First-principles data

According to DFT-LDA, urea (CH4N2O) (space group P-421m) has a calculated VBM–CBM gap of 4.90 eV. In experiments on CH4N2O (P-421m), the optical gap is 6.18 eV (optical data). According to r2SCAN meta-GGA, MgCd4Zn2Te7 (space group Imm2) (-2% uniaxial deformation along [100]) has an average electron effective mass of 0.11 m_e. At the revM06 level, LaH2Br (space group R-3m) shows a calculated VBM–CBM gap of 4.98 eV. At the r2SCAN meta-GGA level, UV2 (space group P6/mmm) shows an E_f of 0.52 eV per atom.